SiC$_7$ (P$\bar{4}$3m, cubic) by PBE (remark: without LO-TO splitting) => top zone-centre optical mode 1211 1/cm
Ge$_2$As$_2$Te$_5$ (P$\bar{3}$m1, trigonal), -1.2% (0001) biaxial strain by rVV10 => lattice parameter a 4.174 Å, lattice constant c 17.13 Å, mass density 5.996 g cm⁻³, average nearest-neighbor distance ⟨d$_{NN}$⟩ 2.945 Å, smallest first-neighbour distance of tellurium 2.877 Å, maximum first-shell Te–neighbour separation r$_{max}$ 3.079 Å [experimental value: unstrained Ge2As2Te5 (trigonal, P-3m1): a = 4.084, c = 17.01 Å, density = 6.3 g/cm³ (X-ray density)]
gallium aluminum arsenide (GaAl$_2$As$_3$) (Imm2, orthorhombic), +3% (001) biaxial strain by PBEsol => mean atomic volume 23.6 Å^3/atom
orthorhombic TiCaO$_3$ (Pnma, orthorhombic), +1% strain applied along the [001] axis by rigid-ion Morse (force field) => mean atomic volume 11.3 Å^3/atom [experimental value: unstrained TiCaO3 (Pnma): volume = 11.17 Å³/atom (298 K, diffraction)]
InLiSe (P4/mmm) by PBEsol => mean atomic volume 24.5 Å^3/atom
calcite-type GaBO$_3$ by PBEsol => total (electronic + ionic) dielectric constant 10.6
VSnSe4 (P-3m1) by r2SCAN+rVV10 (remark: doubtful: the average over energy may be far from the value at the Fermi level itself, and can even change the other way) => D(E) averaged from about 0.2 eV below to about 0.2 eV above E$_F$ 0.439 states/eV per atom
chromium gallium aluminum carbide (Cr$_4$GaAlC$_2$) (P$\bar{6}$m2, hexagonal) by PET-OMat-S (machine-learned potential) => enthalpy of formation -0.19 eV atom⁻¹
magnesium cobalt oxide (MgCo$_3$O$_4$) (P3m1, trigonal) by BLYP (remark: not the ground state) => maximum site-projected spin moment 2.544 μ_B
CaNaO2 (P4/mmm) by PBEsol => mass density 2.959 g cm⁻³, average nearest-neighbor distance ⟨d$_{NN}$⟩ 2.359 Å, lattice parameter a 3.363 Å, lattice constant c 4.717 Å, mean bond length between the Na site and its 4 nearest neighbours 2.368 Å
cobalt zirconium silicide (Co$_2$ZrSi$_2$) (I4/mmm, tetragonal), -1% (001) biaxial strain by SevenNet-l3i5 (machine-learned potential) => mean atomic volume 13.4 Å^3/atom
HfZrS4, sheet, +2% uniaxial strain in its plane, at right angles to a shortest lattice vector by optB88-vdW => calculated E$_g$^dir 1.206 eV